Simulation summary

DFT (PBE) gives InGaAl2N4 (P-42m) ([100] axis strained uniaxially by +1%) a theoretical VBM–CBM gap of 1.73 eV. DFT (PBE) gives KFe2S6 (Fd-3m) (remark: not the ground state) a magnetic moment per atom of 0.44 Bohr magnetons per atom. PET-MAD-S 1.6 (machine-learned potential) gives Tl2ZnZrS4 (C2/m) (biaxial ε∥ = +1%, (001) plane) a mean atomic volume of 23.6 A^3/atom. As measured, unstrained Al2Cu (I4/mcm) has a volume of 14.96 Å³/atom (diffraction). DFT (PBE) predicts that Al2Cu (C2/m) (biaxial ε∥ = -0.5%, (001) plane) has a mean atomic volume of 14.6 A^3/atom. DFT (PBEsol) predicts that CuPt-ordered Ga2SbAs (R3m) has a near-Fermi-level density of states (DOS, window half-width ≈ 0.2 eV) of 0.052 states/eV per atom. PET-OMAD-S (machine-learned potential) gives HfSi5C6 (R3) a K0 of 194 GPa. DFT (PBE) gives YLuAl2O6 (I-42m) a mean atomic volume of 10.1 A^3/atom. Experimentally, PbSe (Fm-3m) has a formation enthalpy of -102.9 kJ/mol, or -0.5332 eV/atom (298 K). DFT-LDA predicts that rock-salt PbSe (Fm-3m) (remark: doubtful: it includes the strain energy of another functional's geometry) has a formation energy from the elements of -0.51 eV atom⁻¹. DFT-LDA predicts that cubic SrNbO3 ([111] axis strained uniaxially by +2.4%) (remark: doubtful) has a near-Fermi-level density of states (DOS, window half-width ≈ 0.2 eV) of 0.239 states/eV per atom. DFT (PBEsol) predicts that baddeleyite-type HfO2 (biaxial ε∥ = +2%, (001) plane) has an average electron effective mass of 1.49 m0. As measured, Ni0.75Pd0.25 (alloy, Fm-3m) at ambient pressure has a saturation moment per atom of 0.59 μB. DFT (PBE) predicts that Ni3Pd (Cmmm) (at 16 GPa) has a magnetic moment per atom of 0.50 Bohr magnetons per atom. DFT (PBEsol) gives BaSrZr2O6 (Cmcm) (biaxial ε∥ = -1.6%, (001) plane) a theoretical minimum vertical band gap of 3.327 eV.